crystal, symmetry, system, method, remark, result, observed
ordered Ge0.125Si0.875, P1, "neutral Ge self-interstitial (Ge_i), cell size N_atoms = 32", HSE06 hybrid DFT, -, computed maximum gap around the Fermi energy 0.919 eV; computed gap between the highest occupied and lowest unoccupied levels 0.000 eV, -
Ga6PAs2Sb3, P3m1, "neutral Sb-on-P antisite, 48-atom cell", B3PW91, doubtful, computed maximum gap around the Fermi energy 0.365 eV; computed gap between the highest occupied and lowest unoccupied levels 0.365 eV, -
Mo3S2SeTe3, Cm, "In substituting for Mo (next to 1 S, 2 Se and 3 Te), 1 in 15", HSEsol, doubtful, computed maximum gap around the Fermi energy 0.736 eV; computed gap between the highest occupied and lowest unoccupied levels 0.736 eV, -
PdSe6I2, -, sheet, r2SCAN+D3(BJ), -, computed maximum gap around the Fermi energy 1.234 eV; computed gap between the highest occupied and lowest unoccupied levels 1.234 eV, -
rhombohedral barium metatitanate, -, "Si at the Ti position (Si_Ti), x_Si = 25%", HSE06 hybrid DFT, -, computed maximum gap around the Fermi energy 4.606 eV; computed gap between the highest occupied and lowest unoccupied levels 4.606 eV, "undoped BaTiO3 (P4mm): band gap 3.1 eV (powder, diffuse reflectance)"
Sn3PtS3Se5, P3m1, "In at the Sn position (In_Sn) (site 2 of 3), 1 out of 9", HSE06 hybrid DFT, -, computed maximum gap around the Fermi energy 0.568 eV; computed gap between the highest occupied and lowest unoccupied levels 0.000 eV, -
Cs3IrO4, I4/mmm, "Rh at the Ir position (Rh_Ir), 1 out of 4", DFT (PBEsol), doubtful, computed maximum gap around the Fermi energy 0.297 eV, -
SrCaNI, P6_3mc, "neutral N vacancy (V_N), cell size N_atoms = 32", DD-RSH-CAM, -, computed maximum gap around the Fermi energy 0.814 eV; computed gap between the highest occupied and lowest unoccupied levels 0.788 eV; cell spin magnetic moment 1 μB; largest local magnetic moment (spin contribution) 0.071 μB, -
Ag2GeS3, Cmc2_1, -, DD-RSH-CAM, -, computed maximum gap around the Fermi energy 2.092 eV; computed gap between the highest occupied and lowest unoccupied levels 2.092 eV, band gap 1.98 eV (optical absorption edge)
RbCuC2, P4_2/mmc, "neutral C vacancy (V_C), cell size N_atoms = 32", DFT (PBEsol), -, computed maximum gap around the Fermi energy 0.975 eV; computed gap between the highest occupied and lowest unoccupied levels 0.975 eV, -
CdIn2O4, I41/amd, "W substituting for Cd, 1 in 4", r2SCAN meta-GGA, "doubtful: the moment doesn't fit the electron count, so bands are partly filled on this k-mesh", computed maximum gap around the Fermi energy 1.353 eV; computed gap between the highest occupied and lowest unoccupied levels 0.000 eV, -
hexagonal-diamond germanium, -, -, r2SCAN0, "doubtful: the run may have ended in a false, metastable or unconverged electronic or spin state", computed maximum gap around the Fermi energy 0.413 eV; computed gap between the highest occupied and lowest unoccupied levels 0.413 eV, -
Li2HfTeO6, R3, "S at the O position (S_O) (4-fold site), 1 out of 24", GW (G₀W₀@r2SCAN), -, computed maximum gap around the Fermi energy 4.580 eV; computed gap between the highest occupied and lowest unoccupied levels 4.580 eV, undoped Li2HfTeO6 (R3): band gap 3.98 eV (powder)
Zr2PtS6, P-3m1, -, rVV10, -, computed maximum gap around the Fermi energy 0.517 eV; computed gap between the highest occupied and lowest unoccupied levels 0.517 eV, -
Cs2ScCl5, P4/mmm, "Zr at the Sc position (Zr_Sc), 1 out of 4", r2SCAN meta-GGA, -, computed maximum gap around the Fermi energy 3.624 eV; computed gap between the highest occupied and lowest unoccupied levels 0.000 eV, -
KAu2PSe4, I222, "Sb substituting for P, 1 in 4", PBE0+SOC, -, computed maximum gap around the Fermi energy 2.011 eV; computed gap between the highest occupied and lowest unoccupied levels 2.011 eV, -
bismuth tungsten oxide (Bi2WO6), P4_2/mnm, "F at the O position (F_O) (2-fold site), 1 out of 24", DFT (PBEsol), -, computed maximum gap around the Fermi energy 1.759 eV; computed gap between the highest occupied and lowest unoccupied levels 0.000 eV, -
Sc2InAlN4, Pmm2, "C substituting for N (site 1 of 8), 6.25% C", TASK, "doubtful: the cells may differ in a second way, such as a distortion that only some of them made, so their differences needn't come from the stated change", computed maximum gap around the Fermi energy 1.220 eV, -
GaAl2P2Sb, Imm2, "neutral Sb-on-Ga antisite, 30-atom cell", r2SCAN+D3(BJ), -, computed maximum gap around the Fermi energy 0.455 eV; computed gap between the highest occupied and lowest unoccupied levels 0.455 eV, -
Ga7P4As2Sb, Cm, "neutral Ga vacancy (V_Ga) (site 7 of 7), cell size N_atoms = 42", HSE12, "doubtful: the moment doesn't fit the electron count, so bands are partly filled on this k-mesh", computed maximum gap around the Fermi energy 0.531 eV; computed gap between the highest occupied and lowest unoccupied levels 0.000 eV; cell spin magnetic moment 1.5 μB; largest local magnetic moment (spin contribution) 0.332 μB, -
keatite (silicon(IV) oxide), P4_32_12, "neutral O vacancy (V_O) (site 3 of 3), cell size N_atoms = 36", DFT (PBEsol), -, computed maximum gap around the Fermi energy 5.200 eV; computed gap between the highest occupied and lowest unoccupied levels 5.200 eV, undoped SiO2 (phase not stated): band gap 9.0 eV (indirect)
K4ZnAsP, R3m, "Rb substituting for K (next to 3 As, 6 K and 1 P), 1 in 16", HSE06@PBE, -, computed maximum gap around the Fermi energy 1.484 eV; computed gap between the highest occupied and lowest unoccupied levels 1.484 eV, -
Sb2Se2Te, R-3m, -, CAM-B3LYP, -, computed maximum gap around the Fermi energy 2.707 eV; computed gap between the highest occupied and lowest unoccupied levels 2.707 eV, -
Sr2SeBr2, -, "Te at the Br position (Te_Br) in a sheet, 1 out of 14", HSE06 hybrid DFT, doubtful, computed maximum gap around the Fermi energy 2.615 eV, -